Calculated properties

Q: What does DFT (r2SCAN) give for Ga₂CrSc₆ in P6̄2m?
A: The electronic density of states at the Fermi level N(EF) is 0.62 per eV per atom.

Task: estimate the hybrid DFT (HSE06) result for Ag5SbS4Br2 in Amm2.
Answer: theoretical VBM–CBM gap 1.66 eV

Q: What does r2SCAN+rVV10 give for TiBa₂S₄ in P2₁/m?
A: The elastic constant C11 is 52.6 GPa, the elastic constant C12 is 16.4 GPa, the elastic constant C13 is 32.8 GPa, the elastic constant C22 is 59.5 GPa, the elastic constant C23 is 21.4 GPa and the elastic constant C33 is 75.2 GPa.

Q: What does DFT (r2SCAN) give for GaSr₃N₃ in Pnma?
A: The E above hull is 84 meV per atom, the cohesive energy is 3.95 eV per atom and the mass per unit volume is 5.18 g/cc.
As measured, GaSr3N3 (hexagonal, P63/m) has a density of 4.616 g/cm³ (235 K, X-ray density).

Task: estimate the DFT (r2SCAN) result for Cr₂Y₅C₇ in Cmmm.
Answer: logarithmic volume derivative of the magnetic moment 1.92 and bulk modulus of elasticity 121 GPa

Task: estimate the hybrid DFT (HSE06) result for Ga3AlO6 in R-3.
Answer: theoretical VBM–CBM gap 5.28 eV
Measurements on Al0.5Ga1.5O3 (alloy, monoclinic beta, C2/m) find a band gap of 5.15 eV (film, XPS energy loss onset).

Task: estimate the r2SCAN+rVV10 result for Bi₂Mg₂Y in P3̄m1.
Answer: PDOS(EF) of yttrium 4d orbitals per eV per atom of Y 1.40, PDOS(EF) of bismuth 6s orbitals per eV per atom of Bi 0.030 and PDOS(EF) of bismuth 6p orbitals per eV per atom of Bi 0.078

Task: estimate the DFT (r2SCAN) result for Sc2Co4Ga3 in Cmce.
Answer: n(Sc 3d) per atom summed over filled states 1.9, occupied Sc 3d band centre relative to EF -2.03 eV, n(Co 3d) per atom summed over filled states 7.9, occupied Co 3d band centre relative to EF -2.17 eV, n(Ga 4s) per atom summed over filled states 1.2 and occupied Ga 4s band centre relative to EF -7.19 eV

Q: What does DFT (r2SCAN) give for Mo₄Ta₅ in P3̄m1?
A: The mean Bader basin volume V_Bader of Ta is 16.0 Å³ and the mean Bader basin volume V_Bader of Mo is 17.8 Å³.

Task: estimate the DFT (r2SCAN) result for ZrLi₂GeS₄ in P2/m.
Answer: n(Zr 4d) per atom summed over filled states 2.6, n(Ge 4s) per atom summed over filled states 1.9, barycentre of the filled part of the Ge 4s band referenced to the valence band edge Ev -6.50 eV, n(Ge 4p) per atom summed over filled states 1.8, n(S 3p) per atom summed over filled states 4.8 and barycentre of the filled part of the S 3p band referenced to the valence band edge Ev -3.49 eV

Q: What does DFT (r2SCAN) give for Ga₂Ru₂Sr₂C in C2/m?
A: The reflectance at 450 nm is 45 %, the reflectance at 550 nm is 43 %, the reflectance at 633 nm is 44 % and the reflectance at 650 nm is 45 %.

Task: estimate the DFT (r2SCAN) result for PdRhCo in Cmcm.
Answer: mean Bader charge on cobalt atoms 0.35 e, mean Bader charge on rhodium atoms -0.21 e and mean Bader charge on palladium atoms -0.14 e